Computed values

Task: estimate the DFT-r2SCAN result for Ba2Ta5O9 (P4/mmm).
Answer: bulk modulus 208 GPa

Q: What does r2SCAN+rVV10 give for GeNa2P2 (Ibam)?
A: The bulk modulus is 33 GPa.

Task: estimate the DFT-r2SCAN result for C2V5 (C2/c).
Answer: bulk modulus 264 GPa

Q: What does DFT-r2SCAN give for Cd7Pt4Sr3 (Immm)?
A: The bulk modulus is 59 GPa.

Task: estimate the r2SCAN+U result for heterosite iron phosphate.
Answer: bulk modulus 61 GPa
Experiment gives FePO4 (P3121) a bulk modulus of 24.2 GPa (high-pressure neutron powder diffraction).

Task: estimate the r2SCAN+rVV10 result for As3Ga5Se3 (Cm).
Answer: bulk modulus 54 GPa

Task: estimate the r2SCAN+rVV10 result for Sr6Nb7O21 (R-3).
Answer: bulk modulus 198 GPa

Task: estimate the DFT-r2SCAN result for Zr6MoZn5 (Cmmm).
Answer: bulk modulus 119 GPa

Q: What does DFT-r2SCAN give for O5Rb4Ru (C2)?
A: The bulk modulus is 28 GPa.

Task: estimate the DFT-r2SCAN result for Rh3Zn4 (I4/mmm).
Answer: bulk modulus 175 GPa

Task: estimate the DFT-r2SCAN result for Si5Sr4Zn3 (P-6m2).
Answer: bulk modulus 54 GPa

Q: What does r2SCAN+U give for In2O5V (Pna21)?
A: The bulk modulus is 185 GPa.

Q: What does r2SCAN+rVV10 give for Nb5Se2 (I4/mmm)?
A: The bulk modulus is 86 GPa.

Task: estimate the DFT-r2SCAN result for Ca3Ga3Li (C2/m).
Answer: bulk modulus 37 GPa

Task: estimate the DFT-r2SCAN result for C2Ga2TaV3 (P3m1).
Answer: bulk modulus 191 GPa

Task: estimate the DFT-r2SCAN result for Ti3AlC (Pm-3m).
Answer: bulk modulus 163 GPa
In the lab, it shows a bulk modulus of 140.4 GPa (powder).

Q: What does r2SCAN+U give for Li2NiO2 (P-3m1)?
A: The bulk modulus is 129 GPa.

Q: What does DFT-PBEsol give for C5Ti8 (R-3m)?
A: The bulk modulus is 182 GPa.

Task: estimate the DFT-r2SCAN result for Mn12Os17 (I-43m).
Answer: bulk modulus 244 GPa

Task: estimate the DFT-r2SCAN result for CaRh2Sc (P4/mmm).
Answer: bulk modulus 102 GPa

Task: estimate the DFT-r2SCAN result for La3RhS7Zn (P63).
Answer: bulk modulus 55 GPa

Q: What does DFT-r2SCAN give for AgAu4In (C2/m)?
A: The bulk modulus is 128 GPa.

Q: What does DFT-PBEsol give for Ru3Si7 (Im-3m)?
A: The bulk modulus is 181 GPa.

Task: estimate the DFT-r2SCAN result for Ba2O32Ta15 (R-3).
Answer: bulk modulus 146 GPa

Q: What does DFT-r2SCAN give for Ba5O15Ta4 (P-3m1)?
A: The bulk modulus is 127 GPa.

Task: estimate the r2SCAN+U result for MgO12Ta4V (P1).
Answer: bulk modulus 125 GPa

Task: estimate the r2SCAN+U result for monoclinic CuMnO2.
Answer: bulk modulus 127 GPa
Experiment gives it a bulk modulus of 116 GPa (monoclinic distorted delafossite, powder, synchrotron XRD in diamond anvil cell).

Q: What does r2SCAN+rVV10 give for Ge2Hf2Sb2Zr3 (Cmcm)?
A: The bulk modulus is 131 GPa.

Task: estimate the r2SCAN+rVV10 result for Ba3Zn2Ga4 (P-6m2).
Answer: bulk modulus 41 GPa

Q: What does DFT-r2SCAN give for AlCa3 (Pnma)?
A: The bulk modulus is 25 GPa.

Q: What does DFT-r2SCAN give for cubic perovskite barium titanate?
A: The bulk modulus is 181 GPa.
As measured, it has a bulk modulus of 200 GPa (cubic perovskite).

Q: What does r2SCAN+rVV10 give for Ga2Se5 (C2/m)?
A: The bulk modulus is 24 GPa.